{"formula": "KMg₄Sb₃", "sg": "R-3m", "xc": "PBEsol", "ΔE_f [eV atom⁻¹]": -0.4}
{"formula": "Y₆WO₁₂", "sg": "R-3", "case": "+3% biaxial strain in the (11-20) plane", "xc": "PBEsol", "remark": "without LO-TO splitting", "highest phonon wavenumber at q = 0 (without LO–TO splitting) [cm⁻¹]": 758}
{"formula": "SrMgO2", "sg": "P4/mmm", "xc": "HSE06", "cell volume per atom [Å³ per atom]": 14}
{"formula": "Mg2LaYSc2Pt4", "sg": "C222", "xc": "PET-MAD-S 1.6 (machine-learned potential)", "isotropic shear modulus μ (Hill approximation) [GPa]": 17.51, "E_Hill [GPa]": 49.41, "max. Γ phonon freq. (computed cell) [cm⁻¹]": 342.2, "formation energy referenced to the I-4m2 phases of MgLaScPt₂ and MgYScPt₂ [meV/atom]": 1.111, "Poisson's ratio (Voigt–Reuss–Hill average)": 0.411, "speed of sound (longitudinal, polycrystalline) [km/s]": 3.592}
{"formula": "HfTa₂Nb₃C₆", "sg": "P4mm", "xc": "r2SCAN", "ΔE_f [eV atom⁻¹]": -0.8}
{"formula": "LaSc₂Ga₃", "sg": "P4/mmm", "xc": "PBEsol", "c33 [GPa]": 109.8, "c44 [GPa]": 64.10, "Poisson's ratio (Voigt–Reuss–Hill average)": 0.284}
{"formula": "Mo₂BSi", "sg": "P6₃/mmc", "xc": "r2SCAN+SOC", "ΔE_f [eV atom⁻¹]": -0.3}
{"formula": "Ba₂BiSbO₂Te₃", "sg": "Cm", "xc": "r2SCAN", "cell volume per atom [Å³ per atom]": 30}
{"formula": "TaP", "sg": "I4₁md", "case": "+0.8% biaxial strain in the (001) plane", "xc": "vdW-DF2", "cell volume per atom [Å³ per atom]": 17}
{"formula": "In₂Ga₂AlSb₅", "sg": "Imm2", "xc": "TASK", "computed minimum direct band gap [eV]": 0.730}
{"formula": "AuTlI₂Br₂", "sg": "C2/c", "xc": "rVV10", "ΔE_f [eV atom⁻¹]": -0.6}
{"formula": "Ca₂CuO₃", "sg": "Immm", "measured": "volume = 12.56 Å³/atom (diffraction)", "xc": "MACE-MPA-0 (machine-learned potential)", "cell volume per atom [Å³ per atom]": 13}